We ran PBEsol+SOC on hexagonal SmNi₃B₂ in P6/mmm, no. 191 and found that its net magnetic moment μ is 0.97 μB per atom.
We ran MACE-MPA-0 (machine-learned potential) on trigonal Ti₂CoNi₂Si₄ in P3̄m1, no. 164 and found that its bulk modulus K is 152 GPa.
When monoclinic Cr₂AlInSe₆ in Cm, no. 8 (no spin) is calculated with rev-vdW-DF2, the volume per atom is 20.8 A^3/atom.
When rhombohedral Ca₂NCl (calcium nitride chloride) in R3̄m, no. 166 (+4.5% shear strain between [1-100] and [11-20]) is calculated with LDA (VWN) (remark: doubtful), the hole eff. mass (directional harmonic avg.) is 2.091 m_0.
We ran r2SCAN on rhombohedral ZrNbO₄ in R3̄m, no. 166 (+2% uniaxial strain along [0001]) and found that its unit-cell edge length a is 3.537 Å, its c-axis lattice parameter is 17.74 Å, its density is 6.432 g/cc, its mean distance to the closest neighbouring atom is 2.171 Å, its minimum distance from O to its nearest neighbors is 2.161 Å and its maximum distance from O to its first-shell neighbors is 2.516 Å.
We ran PBEsol+DMFT on orthorhombic IrCo₅Ni in Cmcm, no. 63 and found that its max. long-lived d moment (PM state) is 0.787 μ_B, its max. instantaneous d moment is 1.623 μ_B and its quasiparticle mass enhancement factor m*/mb is 2.044.
When tetragonal SrYF₅ in P4/mmm, no. 123 is calculated with SevenNet-0+D3(BJ) (machine-learned potential) (remark: without LO-TO splitting), the maximum zone-center phonon frequency (no LO-TO splitting) is 419 1/cm.
We ran r2SCAN+D3(BJ) on cubic HgF (dimercury difluoride) in F4̄3m, no. 216 and found that its DOS near EF (about ±0.2 eV) is 0.388 states/eV per atom, its average band velocity magnitude at EF is 6.276 10⁵ m/s and its E − E(I4/mmm) is 469.5 meV per atom.
When RuPdP in F-43m is calculated with PBEsol (remark: without LO-TO splitting), the maximum zone-center phonon frequency (no LO-TO splitting) is 333 1/cm.
When CH3SiNO in Pnma (+1% biaxial strain in the (001) plane) is calculated with HSE06+BSE, the binding energy E_bind of the lowest momentum-direct exciton is 2.976 eV, the spectral position of the lowest-energy bright exciton is 6.133 eV and the refractive index n at 589 nm with electron-hole interaction is 1.670.
We ran PBEsol on tetragonal Mg₂TeSO₈ in P4̄m2, no. 115 and found that its E_f is -1.71 eV/atom.
When cubic NiAlGe in F4̄3m, no. 216 is calculated with HSE06, the volume per atom is 14.5 A^3/atom.
When orthorhombic MnFe₃PtCo in Pmm2, no. 25 is calculated with PET-OMat-S (machine-learned potential), the min. optical phonon freq. at Γ (imag. as negative) is 92.39 1/cm.
We ran HSE06+BSE on tetragonal Na₂CAs₂ in I4/mmm, no. 139 and found that its binding energy E_bind of the lowest momentum-direct exciton is 0.440 eV.
We ran HSE12s on orthorhombic Mn₂N (dimanganese nitride) in Pbcn, no. 60 (spins ferromagnetic) and found that its calculated Eg is 0.00 eV.
We ran HSE06 on ZrGa2-type TiAl₂ and found that its volume per atom is 15.7 A^3/atom. As measured, it has a volume of 16.09 Å³/atom (diffraction).
When hexagonal GaBN₂ in P6̄m2, no. 187 is calculated with r2SCAN+rVV10, the DOS near EF (about ±0.4 eV) is 0.054 states/eV per atom.
When In3AlGa2As3Sb3 in P31m is calculated with LAK (remark: doubtful: it includes the strain energy of another functional's geometry), the E_f is -0.35 eV/atom.
When monoclinic In₅Br₄I in C2/m, no. 12 (+2.4% shear strain between [001] and [010]) is calculated with r2SCAN, the mean distance to the closest neighbouring atom is 3.224 Å, the minimum distance from I to its nearest neighbors is 3.459 Å and the maximum distance from I to its first-shell neighbors is 3.527 Å.
When Hf3ZrO2Te2 in P3m1 (on the lattice of Hf3ZrC2Te2) is calculated with HSE06, the DOS near EF (about ±0.2 eV) is 0.457 states/eV per atom.
We ran rSCAN on tetragonal Co₂PtPdSi₂ in P4̄m2, no. 115 and found that its calculated Eg is 0.00 eV.
We ran PET-OMat-S (machine-learned potential) on hexagonal CsGeBi in P6₃mc, no. 186 and found that its shear modulus (VRH average) is 9.13 GPa, its polycrystalline Young's modulus (Hill) is 23.26 GPa, its elastic stiffness coefficient c11 is 26.76 GPa, its elastic stiffness coefficient c12 is 11.92 GPa, its elastic stiffness coefficient c13 is 11.11 GPa and its elastic stiffness coefficient c33 is 33.12 GPa.
When HfNiAl in P-62m (-3.6% uniaxial strain along [1-100]) is calculated with CHGNet 0.3.0 (machine-learned potential), the volume per atom is 15.5 A^3/atom.
We ran HSE06 on FeRuGa in Cm (remark: not the ground state) and found that its net magnetic moment μ is 1.04 μB per atom.